We ran r²SCAN on divanadium phosphide [P-62m] and found that its atomic volume is 12.5 Å³/atom.

When Rh2RuTe6 [C2/m] is calculated with r2SCAN+rVV10, the atomic volume is 23.6 Å³/atom.

We ran r²SCAN on bismuthyl fluoride [Pbcm] and found that its atomic volume is 14.7 Å³/atom. In the lab, BiOF (P4/nmm) shows a volume of 14.66 Å³/atom (diffraction).

We ran r²SCAN on BaMoAgP3 [P-1] and found that its atomic volume is 20.8 Å³/atom.

When SrBiCoSbO$_{6}$ [Pc] is calculated with r2SCAN+U, the atomic volume is 12.9 Å³/atom.

We ran r²SCAN on Mn$_{3}$Ag [Cmcm] and found that its atomic volume is 15.8 Å³/atom.

When sinoite (disilicon dinitride oxide) is calculated with r2SCANh, the atomic volume is 11.8 Å³/atom. In the lab, it shows a volume of 11.82 Å³/atom (diffraction).

We ran r2SCAN+U on Co$_{2}$InAlO$_{6}$ [C2] and found that its atomic volume is 10.4 Å³/atom.

We ran r2SCAN+rVV10 on PtVSbS$_{6}$ [P2$_{1}$/m] and found that its atomic volume is 20.3 Å³/atom.

We ran r2SCAN+rVV10 on palladium phosphide sulfide [Pbcn] and found that its atomic volume is 18.1 Å³/atom.

When LaSn3Si3 [P-1] is calculated with r²SCAN, the atomic volume is 24.4 Å³/atom.

We ran r²SCAN on NiTi$_{2}$V$_{2}$N$_{3}$ [P2$_{1}$/m] and found that its atomic volume is 10.0 Å³/atom.

We ran HSE06 on Ag$_{4}$WO$_{5}$ [I-4] and found that its atomic volume is 18.8 Å³/atom.

We ran r²SCAN on In4C [P-1] and found that its atomic volume is 23.3 Å³/atom.

When ZnGaSi$_{2}$P$_{4}$ [C2] is calculated with r2SCAN+rVV10, the atomic volume is 18.9 Å³/atom.

When Zn2ZrS4 [Pnnm] is calculated with r2SCAN+rVV10, the atomic volume is 20.6 Å³/atom.

When Hf$_{3}$O$_{5}$ [C2/m] is calculated with r²SCAN, the atomic volume is 13.3 Å³/atom.

We ran r²SCAN on LaNbO [P-1] and found that its atomic volume is 17.6 Å³/atom.

We ran PBEsol on Cr$_{2}$GaN MAX phase and found that its atomic volume is 10.9 Å³/atom.

When NbNi$_{3}$P$_{3}$ [Pmmn] is calculated with r2SCAN+rVV10, the atomic volume is 13.3 Å³/atom.

When MnFeGe$_{2}$ [P6/mmm] is calculated with r²SCAN, the atomic volume is 14.9 Å³/atom.

When Y$_{2}$MoN$_{4}$ [Imma] is calculated with r²SCAN, the atomic volume is 14.4 Å³/atom.

We ran r2SCAN+rVV10 on RbCdAs [Pnma] and found that its atomic volume is 26.8 Å³/atom.

We ran r²SCAN on VCrCo2Si2 [Pmc21] and found that its atomic volume is 12.1 Å³/atom.